rev-vdW-DF2 gives Cs2CuYCl6 (Fm-3m) a cell volume per atom of 28.1 A^3/atom. PET-OMat-S (machine-learned potential) gives Co4HfTaSi4 (Cmmm) a lowest optical phonon frequency at Γ (imaginary shown as negative) of 53.38 cm^-1. DFT (r2SCAN) gives Cu2ZnGeTe4 (I-4) (-1.6% biaxial strain in the (001) plane) a relative change in the (001) interplanar spacing of 1.768 %. Experiment gives HfSi (Pnma) a density of 10.28 g/cm³ (X-ray). DFT (PBE) predicts that HfSi (Cmcm) has a calculated density of 8.526 g cm⁻³, an avg. NN distance r_NN of 2.724 angstrom, an a of 3.742 angstrom, a unit-cell edge length b of 6.461 angstrom, a c-axis lattice parameter of 6.657 angstrom and an average distance from the Hf site to its 10 nearest neighbors of 3.047 angstrom. DFT (PBE) predicts that Pd3Bi2Se2 (C2/m) ((100) biaxial strain, ε = -1%) has a maximum first-shell Se–neighbour separation r_max of 2.494 angstrom and a relative change in the (100) interplanar spacing of 1.205 %. DFT (PBEsol) predicts that Sc2InN3 (P-3m1) has a theoretical band gap E_g of 0.43 eV. DFT-LDA gives Fe2CO (R-3m) an average DOS within approximately ±0.2 eV of the Fermi level of 0.956 states/eV per atom, an avg. Fermi velocity v_F of 1.917 10⁵ m/s, a spin polarization near the Fermi level of -72.69 % and a largest single-site spin moment (m_max) of 1.749 μB. revPBE predicts that Pt2PdCoSi4 (Pm) has an average DOS within approximately ±0.2 eV of the Fermi level of 0.287 states/eV per atom. WC gives CaMoO2S (P4/mmm) a theoretical band gap E_g of 0.00 eV. DFT (PBEsol) gives Sc3Si2N3O4 (I-4m2) (under 7.5 GPa) a cell volume per atom of 9.1 A^3/atom. MACE-MPA-0 (machine-learned potential) predicts that KLaRu2O6 (Amm2) (+3.6% biaxial strain in the (001) plane) has a strain-induced change in total energy of 25.86 meV atom⁻¹ and an average in-plane stress (tensile positive) of 9.076 GPa. HSEsol gives Pb4SSeTe2 (P2/m) a theoretical band gap E_g of 0.95 eV. PET-OMat-S+D3(BJ) (machine-learned potential) predicts that SnSSe (P63mc) has a lowest optical phonon frequency at Γ (imaginary shown as negative) of 25.37 cm^-1. DFT (PBEsol) gives GaAlNP (Pmm2) a formation energy per atom of -0.52 eV atom⁻¹. DFT (PBEsol) predicts that CrTiCO (Cm) has an average distance from the O site to its 6 nearest neighbors of 2.234 angstrom. PET-MAD-S 1.6+D3(BJ) (machine-learned potential) gives ScBi2SbTe6 (R3m) ((0001) biaxial strain, ε = +2.4%) a cell volume per atom of 33.9 A^3/atom. DFT-LDA predicts that Ti2Nb2VN5 (R3m) has a cell volume per atom of 9.4 A^3/atom. optB86b-vdW predicts that SnReS3Se (P3m1) (under uniaxial strain of +2.4% in the [0001] direction, other dimensions fixed) has an average DOS within approximately ±0.2 eV of the Fermi level of 0.507 states/eV per atom. MACE-MPA-0 (machine-learned potential) predicts that RuNbO4 (Cmmm) has a cell volume per atom of 11.7 A^3/atom. DFT (PBE) gives TaVO5 (P2/m) a calculated density of 5.635 g cm⁻³, an avg. NN distance r_NN of 1.846 angstrom, an a of 7.081 angstrom, a unit-cell edge length b of 3.732 angstrom, a c-axis lattice parameter of 7.363 angstrom and a β angle of the conventional unit cell of 109.1 degrees. DFT (PBE) gives FeSi-type RuSi (P2_13) a bulk modulus K of 208 GPa. DFT (PBEsol) gives SiGe2C (R3m) an average DOS within approximately ±0.2 eV of the Fermi level of 0.273 states/eV per atom and an avg. Fermi velocity v_F of 8.707 10⁵ m/s. mBJ predicts that Mg3Zn3W2N8 (Pm) ((001) biaxial strain, ε = +3%) has a theoretical band gap E_g of 3.64 eV. In the lab, BeO (P63mc) shows a band gap of 10.6 eV (wurtzite). GW (G₀W₀@PBE) gives bromellite (BeO) a theoretical band gap E_g of 10.15 eV. DFT (PBEsol) gives Sr3GaNbO7 (I4mm) ((001) biaxial strain, ε = -2%) a strain-induced change in total energy of 8.897 meV atom⁻¹ and an average in-plane stress (tensile positive) of -5.202 GPa. SCAN predicts that Zr4NbN5 (R-3m) has a theoretical band gap E_g of 0.00 eV. hybrid DFT (HSE06) gives Sn5Ge7 (C2) ((010) biaxial strain, ε = +3%) a theoretical band gap E_g of 0.24 eV. GW (G₀W₀@PBEsol) predicts that Bi2InGaO6 (P-6m2) has a theoretical band gap E_g of 2.10 eV. DFT (PBE) predicts that Fe2CoNi (P4/mmm) ((001) biaxial strain, ε = +0.5%) (remark: doubtful) has a c-axis lattice parameter of 5.478 angstrom. Experiment gives unstrained PdCu3 (Fm-3m) a band gap of 0 eV (a metal, no gap). revPBE predicts that Cu3Au-type PdCu3 (-4.5% biaxial (001) strain at constant perpendicular cell length) has a theoretical band gap E_g of 0.00 eV. DFT (r2SCAN) predicts that Co3AsO7 (R3m) has a magnetic moment of 0.00 μ_B/atom. PBE0 predicts that HfZrTi2O8 (Pm) has a theoretical direct gap E_g,dir of 5.378 eV.